According to DFT (LDA), HgZnS₂ (P6₃mc, hexagonal) has a K_0 of 73 GPa. According to MACE-MPA-0 (machine-learned potential), CoCu₃ (P-6m2, hexagonal) has a K_0 of 137 GPa. At the PET-OMat-S (machine-learned potential) level, rock-salt chromium(III) nitride (Fm-3m, cubic) (remark: not the ground state) shows a modulus of rigidity (Hill average) of 136.0 GPa, an isotropic Young's modulus in the Voigt–Reuss–Hill (VRH) scheme of 332.9 GPa, a second-order elastic constant C11 of 452.9 GPa, a second-order elastic constant C12 of 74.38 GPa, a second-order elastic constant C44 of 108.8 GPa and a Poisson's ratio ν_H in the Hill approximation of 0.223. When CrN (Fm-3m) is measured, the Young's modulus is 400 GPa (298 K). When CrN (Fm-3m) is measured, the C11 is 540 GPa (film, X-ray diffraction strain analysis of a polycrystalline coating) and the Poisson's ratio is 0.22 (film). According to DFT-PBE, Sc₃Fe₄Ge₂Si₂ (Immm, orthorhombic) has a formation enthalpy of -0.61 eV atom⁻¹. According to GFN1-xTB (tight binding), α-trisilicon tetranitride (-1.5% biaxial strain in the (10-10) plane) has an average volume per atom of 11.2 Å³ per atom. In experiments on unstrained Si3N4 (P31c), the volume is 10.49 Å³/atom (diffraction). At the DFT-r2SCAN level, InGaPAs (I2₁2₁2₁, orthorhombic) shows a K_0 of 71 GPa. According to rev-vdW-DF2, PbSnO2 (P4mm) (+0.5% uniaxial strain along [110]) has a strain energy E_s of 0.167 meV atom⁻¹ and a uniaxial normal stress (compression negative) of 0.678 GPa. At the DFT-PBE level, GaAlAs₂ (P3m1, trigonal) shows a modulus of rigidity (Hill average) of 38.67 GPa, an isotropic Young's modulus in the Voigt–Reuss–Hill (VRH) scheme of 96.44 GPa, a second-order elastic constant C11 of 120.8 GPa, a second-order elastic constant C12 of 41.09 GPa and a second-order elastic constant C13 of 27.61 GPa.